compound  space group  case  theory  remark  result  experiment
ilmenite-type zinc metatitanate  -  -  r²SCAN  -  density 5.20 g/cm³; energy above competing phases 9 meV/atom; cohesive energy 5.59 eV/atom  density = 5.16 g/cm³
LaCrF6  R-3, #148  -  harmonic phonons (r2SCAN+U, with PBE+U's Born charges)  -  lowest optical phonon at Γ (negative if imaginary) by r2SCAN+U 104 cm⁻¹; highest phonon at Γ without the LO shift by r2SCAN+U 580 cm⁻¹; lowest phonon among the waves that double the cell (negative if imaginary) by r2SCAN+U 73 cm⁻¹; most imaginary phonon (negative, or 0 if there is none) by r2SCAN+U 0 cm⁻¹; top of the phonon spectrum by r2SCAN+U 634 cm⁻¹; mean phonon frequency by r2SCAN+U 292 cm⁻¹  -
(N2O4)(Br2)  P-1, #2  -  r2SCAN+D4  -  energy of formation -0.1 eV per atom  -
cristobalite-type phosphorus oxynitride  I2_12_12_1, #24  temperature: 300  Boltzmann equation in PET-MAD, on a structure that the potential relaxed and DFT didn't  -  share of the lattice thermal conductivity that is tunnelling between modes at 300 K by the Boltzmann equation in a learned potential 0.0 %; share of the heat-carrying phonons' scattering that is by four-phonon collisions at 300 K by the Boltzmann equation in a learned potential 9 %; free path beyond which half of the heat is carried at 300 K by the Boltzmann equation in a learned potential 52.8 nm  -
TlSeCN  Pbcm, #57  -  HSE06  -  computed band gap 2.5 eV  -
K6PdTe2  P-62m, #189  -  r2SCAN+rVV10  without LO-TO splitting  top optical phonon 150 cm⁻¹  -
NaCuTe  P-6m2, #187  -  r2SCAN+rVV10  -  volume 24 Å³ per atom  NaCuTe (P4/nmm): volume = 22.73 Å³/atom (diffraction)
Ru2ZnSi  Fm-3m, #225  -  r²SCAN  -  net moment 0.0 μB per atom  -
Li3Cu3N2  R32  -  r²SCAN  -  density 3.69 g/cm³; cohesive energy 3.51 eV/atom  -
Pd3Sc2Te3  Imm2  -  r2SCAN+rVV10  -  lowest optical vibration 67 cm⁻¹; highest vibration at Γ, with the longitudinal shift 244 cm⁻¹  -
half-Heusler MgPtSb  F-43m  -  PET-OMAD, Reuss's bound at 300 K (on a structure that the potential relaxed and DFT didn't)  -  Reuss bulk modulus at 300 K by a learned potential 92 GPa  -
Ba5(AsO4)3Cl (barium chloroarsenate)  P6_3/m, #176  -  r2SCAN, harmonic  -  ratio of the lowest phonon gap's upper edge to its lower (1 if there is no gap) by r2SCAN 1.51; top of the phonon spectrum by r2SCAN 854 cm⁻¹; lowest optical phonon at Γ (negative if imaginary) by r2SCAN 57 cm⁻¹; mean frequency of Ba's vibrations by r2SCAN 99 cm⁻¹; root-mean-square displacement of Ba along one axis at 298 K by r2SCAN 0.095 Å; root-mean-square displacement of Ba along one axis at 0 K by r2SCAN 0.0384 Å  -
Na4BaP2  R-3m, #166  -  DD-r2SCANH with spin-orbit coupling  -  excess of the least direct gap over the band gap by DD-r2SCANH 0.01 eV  -
La2ZnAl3  R-3m, #166  -  r2SCAN+rVV10  -  field gradient Vzz at Al 1.68 10²¹ V/m²; asymmetry η of the gradient at Al 0.06; frequency of ²⁷Al's highest NQR line 1.78 MHz  -
LaTc2Ga2B  P4/mmm, #123  -  PBEsol  -  density 8.10 g/cm³; states at Fermi level 0.60 per eV per atom  -
tetragonal indium monotelluride  I4/mcm, #140  -  HSE06  -  computed band gap 0.4 eV  band gap = 0.4 eV (tetragonal TlSe-type, 77 K, scanning tunnelling spectroscopy)
gamma-titanium monohydride  P4_2/mmc, #131  -  r²SCAN  -  logarithmic mean energy of the phonons that couple in r2SCAN 21.8 meV; product of λ and the phonons' mean square energy in r2SCAN 314 meV²  -
SrNi2Ge2  I4/mmm, #139  -  r2SCAN, for the best-conducting or the mean polarisation  -  energy of the lowest plasmon for the best-conducting or the mean polarisation 14.49 eV  -
LiInGa  Cmcm, #63  -  r2SCAN, from the optical spectrum  -  plasma energy of the free electrons 7.23 eV  -
Ba5Ga  P-62m, #189  -  r²SCAN  -  net moment 0.0 μB per atom  -
Rb2KAlF6  Fm-3m, #225  -  r²SCAN  -  volume 16 Å³ per atom  -
Na3As7  R3m, #160  -  G0W0 with spin-orbit coupling  -  computed band gap 1.0 eV  -
PtAg  P-6m2  -  PBEsol with the coupling to phonons  -  Sommerfeld coefficient γ 2.32 mJ/(mol K²)  -
Lu3H2O3I  R3m, #160  -  r2SCAN+D3  -  density 8.93 g/cm³; energy above competing phases 104 meV/atom  -